Crystal	Space group	Case	Functional	Remark	Result	expt.
arsenic monosulfide (AsS)	Cmc21, no. 36	at 4.5 GPa	r2SCAN+D3(BJ)	-	density of states within about 0.4 eV of the Fermi level 0.321 states/eV per atom; enthalpy relative to the C2/c structure 207.8 meV/atom	-
Ca5Pt2Sn	I4/mcm	-	SevenNet-l3i5 (machine-learned potential)	-	bulk modulus 40 GPa	-
Zr4Rh4SbAs3	P-43m, no. 215	-2.25% uniaxial strain along [001]	DFT-r2SCAN	-	calculated band gap 1.3 eV	-
Ga2TeSe	P3m1	-	vdW-DF	doubtful: the gap is so narrow that the bands may be inverted	electron effective mass 0.09 electron masses	-
Lu2Br5	P21/m, no. 11	-1.5% uniaxial strain along [010]	rev-vdW-DF2	-	calculated band gap 0.0 eV	-
yttrium monoselenide (YSe)	F-43m, no. 216	-	DFT-r2SCAN	-	bulk modulus 55 GPa	YSe (Fm-3m): bulk modulus 82 GPa
RaMoF6	R-3m, no. 166	-	DFT-r2SCAN	-	formation energy -3.3 eV per atom	-
Zr2MoSiC4	P3m1, no. 156	-	MACE-MPA-0 (machine-learned potential)	-	shear modulus (Hill average) 39.06 GPa; Young's modulus (Hill average) 108.4 GPa; elastic constant C11 216.2 GPa; elastic constant C12 129.8 GPa; elastic constant C13 119.4 GPa; elastic constant C33 277.5 GPa	-
Sc2CuAgTe4	Ima2, no. 46	-	DFT-r2SCAN	-	hole mass (harmonic mean over directions) 0.290 m_e	-
Co3Pt4Cu5	P3m1, no. 156	+0.75% uniaxial strain along [11-20]	DFT-HSE06	-	density of states within about 0.4 eV of the Fermi level 0.337 states/eV per atom; spin polarisation near the Fermi level -6.95 %; largest spin moment on one atom 2.346 μB	-
Hf2GaC	R3m, no. 160	at 2 GPa	DFT-r2SCAN	-	change in volume -1.327 %	-
Mg2CdHgSe4	I-42m	-	PET-OMAD-S (machine-learned potential)	-	formation energy -0.8 eV per atom	-
K2AgAuTe2	P-6m2, no. 187	-	r2SCAN+D3(BJ)-ATM	-	density of states within about 0.2 eV of the Fermi level 0.027 states/eV per atom	-
Ta2Se3	P21/m	+0.75% biaxial strain in the (100) plane	DFT-r2SCAN	-	lattice constant a 6.588 Å; lattice constant b 3.451 Å; lattice constant c 9.340 Å; density 9.683 g/cm³; mean distance to the nearest neighbour 2.576 Å; shortest distance from Se to its first shell of neighbours 2.512 Å	Ta2Se3 (P21/m): a = 6.495, b = 3.408, c = 9.206 Å (cell quoted from ICSD 42982, on the paper's own axes); unstrained Ta2Se3 (Mo2S3 type, P21/m): density 10.04 g/cm³ (X-ray density, X-ray diffraction)
Pb2STe	Fddd, no. 70	I41/amd order	DFT-r2SCAN	-	volume 31 Å³ per atom	-
CH4N2O	Pnma, no. 62	-	rVV10	-	volume 8 Å³ per atom	-